First-principles data

At the revTPSS level, tetragonal Mn-Fe-Pt compound MnFePt6 (P4/mmm, no. 123) (remark: doubtful) shows an electronic density of states near the Fermi level (within about 0.2 eV) of 0.734 states/eV per atom.
At the DFT (PBE) level, tetragonal tantalum nickel silicide (Ta4Ni4Si7) (I4/mmm, no. 139) shows a magnetic moment per atom of 0.0 Bohr magnetons per atom.
According to DFT (PBEsol), monoclinic GePd2Pt2Si3 (Pm, no. 6) (-2.25% uniaxial strain along [010], other dimensions held) has a ⟨dNN⟩ of 2.433 Å, a minimum first-shell distance around Pt of 2.401 Å and a maximum first-shell Pt–neighbour separation r_max of 2.931 Å.
At the DFT (PBE) level, a nanosheet of MoSTe (+2% uniaxial strain along a shortest lattice vector, other dimensions held) shows a strain energy Es of 3.864 meV/atom and a uniaxial membrane stress (negative in compression) of 1.905 N/m.
At the PET-OMAD-S (machine-learned potential) level, orthorhombic Mg2PbSeTe2 (Imm2, no. 44) (remark: without LO-TO splitting) shows an ω_max(Γ) of 264 cm^-1.
According to DFT-LDA, orthorhombic GeSi3 (Imm2, no. 44) (+0.5% biaxial strain in the (010) plane) has a computed band gap of 0.3 eV.
According to DFT (PBE), orthorhombic O4SiSn (Cmmm, no. 65) (at 3 GPa) has a harmonic mean of the directional hole effective masses of 1.396 m_e.
Experimentally, HfN (Fm-3m) has a band gap of 0 eV (a metal, no gap). At the LDA (VWN) level, rock-salt HfN shows a computed band gap of 0.0 eV.
At the PET-OMAD-S (machine-learned potential) level, trigonal hafnium tungsten molybdenum nitride (HfW2Mo3N6) (P-3m1, no. 164) shows a second-order elastic constant C44 of 258.5 GPa, a Poisson's ratio (Voigt–Reuss–Hill average) of 0.253, an isotropic aggregate VP of 6.913 km s⁻¹, a transverse wave speed cT in a polycrystalline solid of 3.977 km s⁻¹ and a Debye temperature ΘD from the average sound velocity of 607.7 K.
At the GLLB-SC level, trigonal scandium indium nitride (Sc2InN3) (P-3m1, no. 164) shows an electron effective mass m* of 0.48 m_e.
In the lab, GeS (Pnma) shows a volume of 20.48 Å³/atom (diffraction). According to optB88-vdW, orthorhombic GeS has an atomic volume of 22 Å³ per atom.
According to DFT (PBEsol), orthorhombic As3BiGaIn3 (Amm2, no. 38) has a formation energy of -0.1 eV/atom.
According to non-SCC DFTB+LJ (tight binding), trigonal C5Si (P3m1, no. 156) has an atomic volume of 8 Å³ per atom.
According to DFT (PBE), orthorhombic Al3NPSb (Imm2, no. 44) has an electronic density of states near the Fermi level (within about 0.2 eV) of 0.211 states/eV per atom.
According to PET-OMAD-S (machine-learned potential), rhombohedral bismuth gallium sulfide (BiGaS3) (R3c, no. 161) (remark: without LO-TO splitting) has an ω_max(Γ) of 318 cm^-1.
At the PET-OMat-S (machine-learned potential) level, YTiS3 (Pm-3m) shows an atomic volume of 20 Å³ per atom.
At the r2SCAN meta-GGA level, hexagonal B2SiTi3 (P63/mmc, no. 194) shows an electronic density of states near the Fermi level (within about 0.4 eV) of 0.527 states/eV per atom.
According to HSE06@PBE, orthorhombic As2CsGeNa (Ima2, no. 46) has a computed minimum direct energy gap of 1.452 eV.
At the DFT (PBE) level, monoclinic HfO8SiTi2 (C2/m, no. 12) shows a harmonic mean of the directional hole effective masses of 2.500 m_e.
According to PBE+U, trigonal copper platinum chromium fluoride (CuPtCrF6) (P-31c, no. 163) has an a of 5.411 Å and a lattice constant c of 9.556 Å.
At the DFT-LDA level, tetragonal titanium nickel silicide (TiNiSi2) (P4/mmm, no. 123) (-1.5% biaxial strain in the (001) plane) shows an electronic density of states near the Fermi level (within about 0.2 eV) of 0.494 states/eV per atom, a strain energy Es of 5.157 meV/atom and a half-trace of the in-plane stress tensor (compression negative) of -4.878 GPa.
According to GFN1-xTB (tight binding), trigonal SSe7W4 (P3m1, no. 156) (-3% uniaxial strain along [11-20], other dimensions held) has a computed minimum direct energy gap of 1.621 eV.
According to r2SCAN meta-GGA, a nanosheet of tungsten molybdenum oxide (WMo3O12) (remark: doubtful) has an electron affinity χ of 7.3 eV.
According to r2SCAN meta-GGA, rhombohedral GaIn3P3Sb (R3m, no. 160) (-1% biaxial strain in the (0001) plane) has a computed band gap of 0.4 eV.